Computed values

Formula & Symmetry & Functional & C33 [GPa] & C44 [GPa] & C66 [GPa] & expt. \\
\hline
diaspore (AlO(OH)) & Pnma & vdW-DF-cx & 267 & 93.4 & 127 & - \\
CaSnO3 & Pnma & PBE0 & 272 & 82.7 & 100 & - \\
PtAs2 & No. 205 & optB88-vdW & 286 & 66.4 & 66.4 & - \\
W & No. 229 & RPBE & 506 & 141 & 141 & C44 151 GPa (bcc, single crystal, 298 K) \\
YAlO3 & No. 62 & r²SCAN+rVV10 & 394 & 149 & 172 & - \\
corundum-type Ti2O3 & R-3c & GGA-PBE & 306 & 92.4 & 86.5 & - \\
LiH & No. 225 & r2SCAN meta-GGA & 83.3 & 51.6 & 51.6 & C44 46.37 GPa (B1, single crystal, 298 K) \\
MnSiO3 clinopyroxene & - & AM05 & 228 & 46.6 & 23.8 & - \\
InSb-I & - & HSE06 hybrid DFT & 65.1 & 30.7 & 30.7 & C44 30.2 GPa (ZnS type, single crystal, adiabatic) \\
Ta & Im-3m & B3LYP & 274 & 76.6 & 76.6 & C44 82.6 GPa (cubic, single crystal, 298 K) \\
rock-salt ZrC & - & BEEF-vdW & 463 & 151 & 151 & C44 159.3 GPa (single crystal, 298 K, carbon-deficient, ZrC0.89 to ZrC0.94) \\
α-BeH2 & Ibam & BEEF-vdW & 86.5 & 35.5 & 14.0 & - \\
hexagonal La2O3 & No. 164 & LAK & 133 & 58.6 & 42.3 & - \\
fcc Ca & - & RPBE & 21.0 & 13.9 & 13.9 & C44 14 GPa (single crystal) \\
fluorite CaF2 & - & r²SCAN+D3 & 175 & 36.4 & 36.4 & C44 33.7 GPa (cubic, single crystal), C66 33.8 GPa (fluorite, single crystal) \\
hcp Ho & No. 194 & optB88-vdW & 89.9 & 26.4 & 26.2 & C33 79.6 GPa (single crystal), C44 25.92 GPa (α, hcp, single crystal, 300 K, adiabatic) \\
monoclinic ZnWO4 & - & r2SCAN meta-GGA & 301 & 66.9 & 26.0 & - \\
rock-salt RbBr & - & B3LYP & 26.2 & 4.5 & 4.5 & C44 3.9 GPa (rock-salt, single crystal, 300 K) \\
wolframite-type InTaO4 & - & rev-vdW-DF2 & 288 & 74.4 & 70.2 & - \\
RbTi2(PO4)3 & R-3c & RPBE & 201 & 69.9 & 47.5 & - \\
cubic Laves phase NbCr2 & - & rev-vdW-DF2 & 304 & 64.7 & 64.7 & - \\
hcp Mg & No. 194 & BLYP & 49.3 & 13.5 & 14.9 & C33 61.7 GPa (single crystal, 298 K, adiabatic, ultrasonic pulse), C44 16.4 GPa (single crystal, 298 K), C66 16.9 GPa (hexagonal, single crystal, 298 K) \\
kagome CsTi3Bi5 & - & revPBE & 14.3 & 4.6 & 19.5 & - \\
rhombohedral BiFeO3 & - & PBE+U & 134 & 33.8 & 48.0 & C44 40 GPa (by acoustic pump-probe spectroscopy, on a single crystal) \\